Computed values

## antiferroelectric orthorhombic sodium niobate in Pbcm, #57, on the r2SCAN structure
G0W0 from r2SCAN results
calculated band gap: 4.19 eV
experiment: band gap = 3.28 eV (approximate)

## rhombohedral thallium(I) sulfide in R3, #146
r2SCAN0 results
calculated band gap: 2.05 eV
experiment: band gap = 1.12 eV (anti-CdI2-type superstructure, optical absorption)

## Pb4V2O4(Se2O5)(SeO3)4 in Fdd2, on the r2SCAN structure
HSE06 results
calculated band gap: 3.59 eV

## RbOs2O6 in Fd-3m
r2SCANh results
calculated band gap: 0.00 eV
experiment: band gap = 0 eV (a metal, no gap)

## orthorhombic BaHgSe₂ in Pmc2₁, #26
LDA results
calculated band gap: 0.81 eV
experiment: band gap = 1.56 eV (optical diffuse reflectance spectroscopy)

## cubic thallium vanadium sulfide in I4̄3m, #217, on the r2SCAN+rVV10 structure
G0W0 from r2SCAN results
calculated band gap: 2.91 eV
experiment: band gap = 1.76 eV (cubic, photoconductivity)

## B1 strontium oxide, on the r2SCAN structure
G0W0 from r2SCAN results
calculated band gap: 5.65 eV
experiment: band gap = 6.1 eV (rocksalt, powder, O K-edge XES and XAS)

## pyrite-type osmium disulfide, on the r2SCAN structure
HLE17 results
calculated band gap: 0.41 eV
experiment: optical gap = 2.0 eV (300 K, direct)

## rock-salt zirconium carbide
B3LYP results
calculated band gap: 0.00 eV

## B20 RuGe
vdW-DF-cx results
calculated band gap: 0.14 eV
experiment: band gap = 0.15 eV (B20 cubic, ceramic, electrical resistivity)

## orthorhombic lead(II) bromide
r2SCANh results
calculated band gap: 4.12 eV
experiment: band gap = 4.1 eV (8 K, two-photon excitation spectroscopy)

## zinc-blende ZnS
SCAN results
calculated band gap: 2.68 eV
experiment: band gap = 3.7 eV (zinc blende)

## layered perovskite lanthanum dititanate in P2₁, #4, on the r2SCAN structure
CAM-B3LYP results
calculated band gap: 7.61 eV
experiment: band gap = 3.8 eV (monoclinic perovskite)

## monoclinic Na₂ZnGe₂S₆ in Cc, #9, on the r2SCAN structure
G0W0 from r2SCAN, plus r2SCAN's shift by spin-orbit coupling results
calculated band gap: 4.18 eV
experiment: band gap = 3.25 eV

## monoclinic gold(III) chloride in P2₁/c, #14
r2SCANh results
calculated band gap: 2.28 eV

## pyrite-type manganese diselenide in Pa3̄, #205
HSE06 results
calculated band gap: 1.73 eV